Formula	Symmetry	Case	Method	Result	measured
trigonal PbSi5Ge6	P3m1, #156	under 1.5 GPa pressure	DFT (PBEsol)	cell volume per atom 22.2 Å³ per atom	-
monoclinic CaPdSn	P21/c, #14	-	HSE06 hybrid DFT	electronic DOS in a window of about ±0.4 eV centered on the Fermi energy 0.319 states/eV per atom	-
CoPt3	Pm-3m	-1% biaxial strain in the (110) plane	MEAM (force field)	cell volume per atom 14.2 Å³ per atom	unstrained CoPt3 (Pm-3m): volume = 14.06 Å³/atom (diffraction)
tetragonal Ti3MoCo2Cu2	P4mm, #99	-	DFT (PBEsol)	frequency of the lowest Γ-point optical mode (negative values denote imaginary frequencies) 81.20 cm^-1	-
monoclinic Ca2AlNbO6	C2/m, #12	-	SevenNet-0 (machine-learned potential)	bulk modulus K 167 GPa	-
orthorhombic Cu2CrSe4	Ama2, #40	-	DFT-LDA	electronic DOS in a window of about ±0.4 eV centered on the Fermi energy 0.607 states/eV per atom; spin polarization near the Fermi level 22.99 %; largest on-site spin moment 1.439 Bohr magnetons	-
rhombohedral CuSe	R3m, #160	-	DFT (PBEsol)	cell volume per atom 19.7 Å³ per atom	CuSe (P63/mmc): volume = 19.31 Å³/atom (diffraction)
Cr2N	I41/amd	-	DFT (PBEsol)	cell volume per atom 9.3 Å³ per atom	Cr2N (P-31m): volume = 9.97 Å³/atom (diffraction)
SrAg2Si2	I4/mmm	-1% biaxial strain in the (001) plane	r2SCAN meta-GGA	a-axis lattice constant 4.346 Å; c-axis lattice parameter 10.56 Å; mass per unit volume 5.984 g/cm^3; mean nearest-neighbour distance 2.638 Å; minimum first-shell distance around Ag 2.629 Å; maximum distance from Ag to its first-shell neighbors 2.629 Å	unstrained SrAg2Si2 (ThCr2Si2 type, I4/mmm): density = 5.94 g/cm³ (X-ray density, X-ray diffraction); unstrained SrAg2Si2 (I4/mmm): a = 4.38, c = 10.48 Å (diffraction)
monoclinic SbCl5	P21/c, #14	under 2 GPa pressure	r2SCAN+D3(BJ)	calculated Eg^dir 2.073 eV	-
C4H10	P21/c	-	HSE06+D3	cell volume per atom 7.7 Å³ per atom	-
tetragonal Nb4Cr	I4/m, #87	-	MS2	electronic DOS in a window of about ±0.2 eV centered on the Fermi energy 1.235 states/eV per atom	-